Calculations on W3O4Cl8 (space group P1, no. 1) with r2SCAN+rVV10 yield a magnetic moment per atom of 0.00 μB/atom. Calculations on lanthanum cobalt manganite (space group C2/m, no. 12) with DFT (PBE) yield a magnetic moment per atom of 0.60 μB/atom. In the lab, La2CoMnO6 (P21/c) shows a saturation moment per atom of 0.568 μB (powder, 5 K, vibrating-sample magnetometry at 5 T). With DFT (r2SCAN), we obtain for ScPdGa4 (space group Cmcm, no. 63) a magnetic moment per atom of 0.00 μB/atom. With DFT (r2SCAN), we obtain for BaAlH3 (space group Cmcm, no. 63) a magnetic moment per atom of 0.00 μB/atom. With DFT (r2SCAN), we obtain for scandium fluoride (space group P6/mmm, no. 191) a magnetic moment per atom of 0.00 μB/atom. Calculations on NaAl4As3Te2 (space group I-4m2, no. 119) with HSEsol yield a magnetic moment per atom of 0.00 μB/atom. With DFT (r2SCAN), we obtain for V3BC (space group C2/m, no. 12) a magnetic moment per atom of 0.00 μB/atom. With DFT (r2SCAN), we obtain for NaLi2FeAs2 (space group I-42d, no. 122) a magnetic moment per atom of 0.00 μB/atom. With r2SCAN+rVV10, we obtain for Cs3Au3SbAs (space group P21/m, no. 11) a magnetic moment per atom of 0.00 μB/atom. Calculations on K6CaSi8 (space group Pa-3) with DFT (r2SCAN) yield a magnetic moment per atom of 0.00 μB/atom. Calculations on TlTaO3 (space group Pm-3m, no. 221) with DFT (r2SCAN) yield a magnetic moment per atom of 0.00 μB/atom. Calculations on LuTa4B4 (space group Immm, no. 71) with DFT (PBE) yield a magnetic moment per atom of 0.00 μB/atom. Calculations on Fe(OH)2F (space group P1, no. 1) with DFT (r2SCAN) yield a magnetic moment per atom of 0.00 μB/atom. With r2SCANh, we obtain for Ba3Hf2GeO9 (space group R-3m) a magnetic moment per atom of 0.00 μB/atom. Calculations on FeSi-type AuBe with DFT (r2SCAN) yield a magnetic moment per atom of 0.00 μB/atom. Calculations on KBa2Cd3Pb3 (space group P63/mcm, no. 193) with DFT (r2SCAN) yield a magnetic moment per atom of 0.00 μB/atom. With r2SCAN+U+rVV10, we obtain for Cs2MnCrCl6 (space group I4/mmm, no. 139) a magnetic moment per atom of 0.00 μB/atom. Calculations on ErRhIrSi2 (space group P4/nmm, no. 129) with DFT (PBE) (remark: 4f moments left out) yield a magnetic moment per atom of 0.00 μB/atom. With r2SCAN+rVV10, we obtain for CsVSe2 (space group P-1) a magnetic moment per atom of 0.00 μB/atom. Calculations on NaAl2PS6 (space group I4/mcm, no. 140) with DFT (r2SCAN) yield a magnetic moment per atom of 0.00 μB/atom. Calculations on PbO (space group Pmmn) with optB86b-vdW yield a magnetic moment per atom of 0.00 μB/atom. Calculations on Pd3AuS4 (space group P42/m, no. 84) with DFT (r2SCAN) yield a magnetic moment per atom of 0.00 μB/atom. With r2SCAN+U+rVV10, we obtain for LiMnSi2O6 (space group Cmce, no. 64) a magnetic moment per atom of 0.00 μB/atom. Calculations on GdTiGe (space group P4/nmm, no. 129) with DFT (r2SCAN) yield a magnetic moment per atom of 0.00 μB/atom. Measurements on GdTiGe (I4/mmm) find a saturation moment per atom of 2.333 μB (polycrystal, 10 K, saturation magnetisation). Calculations on TiCrAs2 (space group P-6m2, no. 187) with DFT (PBEsol) yield a magnetic moment per atom of 0.00 μB/atom. With hybrid DFT (HSE06), we obtain for NaBiO2 (space group C2/c, no. 15) a magnetic moment per atom of 0.00 μB/atom. Calculations on HgSb2O6 (space group P-31m, no. 162) with r2SCAN+rVV10 yield a magnetic moment per atom of 0.00 μB/atom. Calculations on BiAuOSe (space group Cmme) with HSE06+D3 yield a magnetic moment per atom of 0.00 μB/atom. Calculations on Cu2GeN2 (space group I-42d, no. 122) with HSEsol yield a magnetic moment per atom of 0.00 μB/atom. Calculations on Sr2AlWO6 (space group I4/mmm, no. 139) with r2SCAN+U yield a magnetic moment per atom of 0.00 μB/atom. With DFT (r2SCAN), we obtain for RuP4H4 (space group I222) a magnetic moment per atom of 0.00 μB/atom. Calculations on boron oxyfluoride (space group Pmn21, no. 31) with HSE06+D3 yield a magnetic moment per atom of 0.00 μB/atom.